Computed values

Q: What does PET-OMat-S (machine-learned potential) give for LiCuIn2Se4 (space group I-4) (-1% biaxial strain in the (001) plane)?
A: The volume per atom is 25.9 Å³ per atom.

Task: estimate the rev-vdW-DF2 result for TaMoSe2Te2 (space group P-6m2).
Answer: volume per atom 23.5 Å³ per atom

Task: estimate the PBE result for rock-salt PbSe (space group Fm-3m) (+1.6% isotropic strain within the (001) plane).
Answer: volume per atom 30.8 Å³ per atom
Measurements on unstrained PbSe (Fm-3m) find a volume of 28.71 Å³/atom (diffraction).

Q: What does PBE+U give for CrTi<sub>8</sub>Na<sub>2</sub>O<sub>19</sub> (space group C2/m)?
A: The volume per atom is 11.9 Å³ per atom.